First-principles data

With PBEsol, we obtain for Ga<sub>3</sub>P<sub>2</sub>As (space group Cm, no. 8) (Imm2 atomic arrangement) a mean atomic volume of 20.9 Å^3/atom.
With PET-MAD-S 1.6 (machine-learned potential), we obtain for Pt4Pd (space group R-3m) a mean atomic volume of 15.3 Å^3/atom.
With CHGNet 0.3.0 (machine-learned potential), we obtain for ordered GaP<sub>0.25</sub>As<sub>0.75</sub> (space group R3m, no. 160) a mean atomic volume of 22.8 Å^3/atom.
With PET-OMat-S (machine-learned potential), we obtain for Ni3Au3Sn2 (space group Pm) a mean atomic volume of 16.2 Å^3/atom.
Calculations on YPtSn<sub>2</sub> (space group P4/mmm, no. 123) with PBE yield a mean atomic volume of 22.6 Å^3/atom.
Calculations on CoPd<sub>3</sub>Si<sub>4</sub> (space group P4mm, no. 99) with SevenNet-l3i5 (machine-learned potential) yield a mean atomic volume of 13.8 Å^3/atom.
Calculations on CdAs (space group Pbca, no. 61) with PET-OMAD-S (machine-learned potential) yield a mean atomic volume of 23.3 Å^3/atom.
Calculations on zinc-blende GaN with PBE yield a mean atomic volume of 11.8 Å^3/atom. Measurements on GaN (P63mc) find a volume of 11.52 Å³/atom (diffraction).
Calculations on cubic perovskite PbZrO<sub>3</sub> (pressure: 12 GPa) with PBE yield a mean atomic volume of 13.7 Å^3/atom. Experimentally, PbZrO3 (Pbam) at ambient pressure has a volume of 14.27 Å³/atom (100 K, diffraction).
Calculations on Cu6AlGe (space group Pmm2) (-2% biaxial strain in the (100) plane) with PBEsol yield a mean atomic volume of 11.8 Å^3/atom.
Calculations on calcite-type FeBO<sub>3</sub> (space group R-3c, no. 167) with PBEsol (remark: not the ground state) yield a mean atomic volume of 8.9 Å^3/atom. When FeBO3 (R-3c) is measured, the volume is 8.95 Å³/atom (diffraction).
Calculations on L21 Rh<sub>2</sub>MnSn with PBEsol yield a mean atomic volume of 14.9 Å^3/atom. Experimentally, it has a volume of 15.20 Å³/atom (diffraction).